DFT results

The (11-20) surface of Si2GeSn (R3m) (4.1 Å film, hydrogen-capped) was studied in DFT-PBE, where its calculated direct gap Eg,dir equals 1.992 eV.

The (010) surface of orthorhombic Mg2ZnO3 (#71) (8.6 Å film) was studied in DFT-PBE, where its calculated direct gap Eg,dir equals 2.398 eV.

The (010) surface of MgZn2S3 (Cm) (17.2 Å film) was studied in HSE06@PBE, where its calculated direct gap Eg,dir equals 3.858 eV.

A (100) film of ScInN2 (about 10 Å thick ({110} on the underlying cubic axes), with Y for the outermost Sc) was studied in vdW-DF-cx, where its calculated direct gap Eg,dir equals 0.289 eV.

Within r2SCAN+rVV10, the (110) surface of tetragonal ZnSnSb2 (zinc tin antimonide) (#122) (4.4 Å film) is found to have a calculated direct gap Eg,dir of 0.990 eV. As measured, bulk ZnSnSb2 (chalcopyrite, I-42d) has a band gap of 0.4 eV (298 K).

The (110) surface of chalcopyrite copper aluminum selenide (8.0 Å film) was studied in DFT-PBE, where its calculated direct gap Eg,dir equals 1.564 eV. In experiments on bulk CuAlSe2 (chalcopyrite, I-42d), the band gap is 2.7 eV (298 K).

tetragonal Bi2OS2 (#129) was studied in r2SCAN+D3(BJ), where its calculated direct gap Eg,dir equals 1.087 eV. Experiment gives it a band gap of 0.99 eV (tetragonal layered, CeOBiS2 type, powder, diffuse reflectance).

Within HSE06@PBE, a free-standing 2D crystal of rhombohedral ordered In0.5Ga0.5Se (#160) (2 layers) is found to have a calculated direct gap Eg,dir of 1.725 eV.

Within DFT-HSE06, the (11-20) surface of trigonal Ga2AlBAs4 (#156) (9.6 Å film) is found to have a calculated direct gap Eg,dir of 1.663 eV.

Within PBE0@PBE, orthorhombic NaBiSSe (#31) is found to have a calculated direct gap Eg,dir of 2.407 eV.

monoclinic HfSnO4 (#11) was studied in DFT-r2SCAN, where its calculated direct gap Eg,dir equals 3.601 eV.

Within PBE0@PBE, the (10-10) surface of 6H-zinc monosulfide (7.8 Å film) is found to have a calculated direct gap Eg,dir of 2.751 eV. Experiment gives bulk ZnS (6H, P63mc) a band gap of 3.84 eV.